DFT results

NbSnPtS6 (P3m1) by HSE06 (remark: doubtful: it includes the strain energy of another functional's geometry) → ΔEf -0.61 eV atom⁻¹
CoS (cobalt(II) sulfide) (I4/m) by r²SCAN → density ρ 5.528 g/cc, avg. NN distance rNN 2.182 Å, lattice parameter a 8.294 Å, unit-cell edge length c 3.179 Å, mean distance between the sulfur site and the 5 closest atoms 2.246 Å [observed: CoS (P63/mmc): density 5.95 g/cm³]
Mn4P3 (C2/m), at 9 GPa by r²SCAN → net spin moment 1.31 μB per atom
Mg2Zn3Se2O3 (P1) by MACE-MPA-0 (machine-learned potential) → V/N 16.3 Å³ per atom
C5H6O2 (P21/c), under an applied pressure of 1.5 GPa by HSE06+D3(BJ) → V/N 8.0 Å³ per atom [observed: C5H6O2 (P21/c) at ambient pressure: volume 9.14 Å³/atom (163 K, diffraction)]
Mg2NaAlSe4 (I-42m) by r²SCAN (remark: doubtful) → reciprocal of the direction-averaged inverse hole effective mass 1.643 m_0
Y7Ir2Te2 (Imm2), +1% biaxial strain in the (010) plane by GGA-PBEsol → density of states N(E) averaged over approximately EF ± 0.4 eV 0.817 states/eV per atom, E_strain 1.691 meV/atom, average in-plane stress (σxx + σyy)/2 (tensile > 0) 1.125 GPa
Sr2RhZn (R3m) by r²SCAN → V/N 32.5 Å³ per atom
SrCd2Au2Al2 (R-3m) by rev-vdW-DF2 → V/N 22.6 Å³ per atom
Lu2TeS (P63/mmc) by PET-OMat-S (machine-learned potential) → shear modulus (VRH average) 40.82 GPa, Young's modulus (Voigt–Reuss–Hill average) 105.2 GPa, energy relative to the R-3m phase -42.52 meV/atom, Poisson's ratio (Hill) 0.288, polycrystalline P-wave velocity 3.873 km/s, aggregate shear-wave velocity VS 2.114 km/s
Ba4Sn2Bi5 (P2/m) by HISS → density of states N(E) averaged over approximately EF ± 0.4 eV 0.374 states/eV per atom
Pb2Zr3O8 (C2/m) by GGA-PBEsol → V/N 15.6 Å³ per atom
TaCo2Ga (P4/mmm) by GGA-PBEsol → density of states N(E) averaged over approximately EF ± 0.2 eV 0.741 states/eV per atom, Fermi velocity averaged over the Fermi surface 2.825 10⁵ m/s, DOS spin polarization near EF 22.25 %, largest atomic spin magnetic moment 0.658 μ_B
Fe7Co3 (P3m1) by LDA → net spin moment 1.86 μB per atom [observed: Fe0.7Co0.3 (alloy, bcc, Im-3m): saturation moment per atom 2.45 μB]
Al8PAs3Sb4 (C2), +0.75% [010] uniaxial strain by MACE-MPA-0 (machine-learned potential) → E_strain 0.246 meV/atom, applied uniaxial stress (σ > 0 for tension) 0.410 GPa
CuAu-type copper gallium sulfide by WC → Debye temperature derived from elastic moduli 356.3 K [observed: CuGaS2 (I-42d): Debye temperature 356 K (T to 0 K limit)]
Ba2CuO2F2 (I4/mmm) by GGA-PBEsol → ΔEf -2.67 eV atom⁻¹
Pb3MgS4 (P4/mmm) by r²SCAN → reciprocal of the direction-averaged inverse hole effective mass 0.150 m_0
Lu3As2Se (P-3m1), same cell size and shape as Sc3As2Se by vdW-DF-cx → theoretical energy gap 0.00 eV
NaScAg2Cl6 (R3), under an applied pressure of 6 GPa by HLE17 (remark: doubtful) → reciprocal of the direction-averaged inverse hole effective mass 2.881 m_0
Lu3Si7 (Cmmm) by HSE06 → theoretical energy gap 0.00 eV
AgHSe (Cc) by PET-OMAD-S (machine-learned potential) → ΔEf -0.02 eV atom⁻¹
Zr2OsSi2 (C2/m) by HSE06 → bulk modulus B 183 GPa
KAgC2 (P42/mmc) by r²SCAN → shear modulus (VRH average) 12.71 GPa, Young's modulus (Voigt–Reuss–Hill average) 33.19 GPa, elastic stiffness c11 168.9 GPa, elastic stiffness c12 5.02 GPa, elastic stiffness c13 6.32 GPa
Ag2CuPO4 (P1), +1.6% [001] uniaxial strain by SevenNet-l3i5 (machine-learned potential) → E_strain 0.360 meV/atom, applied uniaxial stress (σ > 0 for tension) 0.463 GPa
cubic perovskite strontium ferrate(IV) (Pm-3m), under biaxial strain of +2% in the (111) plane by r²SCAN (remark: doubtful) → E_strain 9.223 meV/atom
Cu2ZnSiS2Te2 (C2) by PET-MAD-S 1.6 (machine-learned potential) (remark: without LO-TO splitting) → top zone-centre optical mode 443 cm-1
CuSnO2 (C2/m) by HISS → net spin moment 0.00 μB per atom
Al3AuO6 (P-1), under an applied pressure of 6 GPa by GGA-PBEsol → V/N 9.8 Å³ per atom
C28H26N4S4 (P-1) by r2SCAN+D3(BJ) (remark: without LO-TO splitting) → top zone-centre optical mode 3112 cm-1
CrRu2ZnGa (Pmmn) by r²SCAN (remark: doubtful: it includes the strain energy of another functional's geometry) → ΔEf -0.09 eV atom⁻¹
AgF (silver fluoride), two-dimensional crystal, strained -2% along both in-plane axes by LDA → work function φ 8.23 eV